Simulation summary

We ran r²SCAN on manganese(II) selenate (space group Pnma) and found that its net spin moment is 0.00 Bohr magnetons per atom.
In the lab, MnCoP (Pnma) shows a saturation moment per atom of 1.01 μB (powder, magnetization). We ran MS2 on MnCoP (space group Pnma) and found that its net spin moment is 1.01 Bohr magnetons per atom.
We ran WC on CoCu2Al (space group P4mm) and found that its net spin moment is 0.05 Bohr magnetons per atom.
In experiments on unstrained GdCo3B2 (P6/mmm), the saturation moment per atom is 1.09 μB (magnetization at 4.2 K up to 7 T). When GdCo₃B₂ (space group P6/mmm) (+3% [0001] uniaxial strain) is calculated with LDA (VWN), the net spin moment is 1.15 Bohr magnetons per atom.
When LaFeAl₂O₆ (space group P4/mmm) is calculated with optB88-vdW, the net spin moment is 0.50 Bohr magnetons per atom.
We ran TPSS on Cd2CrO4 (space group I4/mmm) and found that its net spin moment is 0.28 Bohr magnetons per atom.
We ran GGA-PBE on Ni₉Tl₅B₄ (space group P6/mmm) and found that its net spin moment is 0.00 Bohr magnetons per atom.
When Ti₃VO₈ (space group Cm) (ε_biax = +1% in the (001) plane) is calculated with GGA-PBE, the net spin moment is 0.08 Bohr magnetons per atom.
We ran PBE+U on Sr₃Nb₂CrO₉ (space group P-3m1) and found that its net spin moment is 0.13 Bohr magnetons per atom.
When Fe₄Co₅Pt (space group Cmmm) is calculated with DFT-LDA (remark: doubtful), the net spin moment is 0.68 Bohr magnetons per atom.
We ran GGA-PBEsol on Sc6TiTe2 (space group P-62m) (on the lattice of Sc6NiTe2) and found that its net spin moment is 0.12 Bohr magnetons per atom.
Experiment gives Ni (fcc, Fm-3m) a saturation moment per atom of 0.61 μB (0 K). We ran PW91 on face-centered cubic nickel (ferromagnetic (001) sheets with alternating magnetization) and found that its net spin moment is 0.00 Bohr magnetons per atom.
When FeBC (space group P6₃mc) is calculated with optB86b-vdW, the net spin moment is 0.86 Bohr magnetons per atom.
We ran GGA-PBE on manganous oxide (space group R-3m) (ε_biax = -2% in the (0001) plane) and found that its net spin moment is 0.00 Bohr magnetons per atom.
When MnRh (space group Pm-3m) is calculated with GGA-PBE, the net spin moment is 2.02 Bohr magnetons per atom.
We ran GGA-PBE on MnNiP (space group P-62m) (-1.2% biaxial strain in the (0001) plane) and found that its net spin moment is 0.74 Bohr magnetons per atom.